Calculated properties

- AuNa5Br2Cl2 (space group C2/m): HSE06 volume per atom 25.4 Å³/atom
- Al3NiY3Ge2 (space group P-62m): GAM volume per atom 19.0 Å³/atom; vs experimental value: volume 19.31 Å³/atom (diffraction)
- Ir5Ta4 (space group I4/mmm): GGA-PBEsol volume per atom 15.6 Å³/atom
- AgRhBa2N (space group P4/mmm): LDA volume per atom 23.5 Å³/atom
- Pt3PdTe5Se3 (space group R3): MACE-MPA-0 (machine-learned potential) volume per atom 23.1 Å³/atom
- Ti2Ru (space group I4/mmm): r²SCAN+rVV10 volume per atom 15.0 Å³/atom
- 2H delafossite AlAuO2: SevenNet-l3i5 (machine-learned potential) volume per atom 11.5 Å³/atom
- Sn3PtRu2Mg3 (space group P-62m): GGA-PBEsol volume per atom 17.5 Å³/atom
- RuTa2Si2 (space group C2/m): GGA-PBEsol volume per atom 14.8 Å³/atom
- Ga2Mn2Y2B (space group C2/m): HSE06 volume per atom 16.7 Å³/atom
- platinum (space group Fm-3m): EAM (force field) volume per atom 15.7 Å³/atom; vs experimental value: volume 15.09 Å³/atom (diffraction)
- BiSc7O4S8 (space group I4mm): r²SCAN+D3(BJ) volume per atom 17.6 Å³/atom
- WTi2P2 (space group P4/mbm): r²SCAN-L volume per atom 14.2 Å³/atom
- HgRb2O2 (space group I4/mmm): MACE-MPA-0 (machine-learned potential) volume per atom 25.7 Å³/atom; vs experimental value: volume 24.20 Å³/atom (diffraction)
- ZnMgSe2 (space group Pm): PET-OMat-S+D3(BJ) (machine-learned potential) volume per atom 24.3 Å³/atom
- Sn3Si5C4Ge4 (space group Cm): GGA-PBEsol volume per atom 17.3 Å³/atom
- La2Mg (space group Cmcm): GGA-PBEsol volume per atom 31.6 Å³/atom
- titanium(IV) nitride (space group Pnma): r²SCAN volume per atom 10.0 Å³/atom
- CaCuBi (space group P63mc): r²SCAN (remark: doubtful: it relaxed to a cell whose proportions differ from the given one's by over 8%) volume per atom 24.8 Å³/atom
- AgPdZr (space group P6_3/mmc): MACE-MPA-0 (machine-learned potential) volume per atom 18.5 Å³/atom
- La2CuSn6 (space group Amm2): GGA-PBEsol volume per atom 26.1 Å³/atom
- OsTe2 (space group Pnnm): PET-MAD-S 1.6 (machine-learned potential) volume per atom 23.3 Å³/atom; vs experimental value: OsTe2 (Pa-3): volume 21.81 Å³/atom (diffraction)
- As2SeSBr2 (space group Pm): LDA volume per atom 24.4 Å³/atom
- AlGa4As5 (space group I-4): MACE-MPA-0 (machine-learned potential) volume per atom 23.6 Å³/atom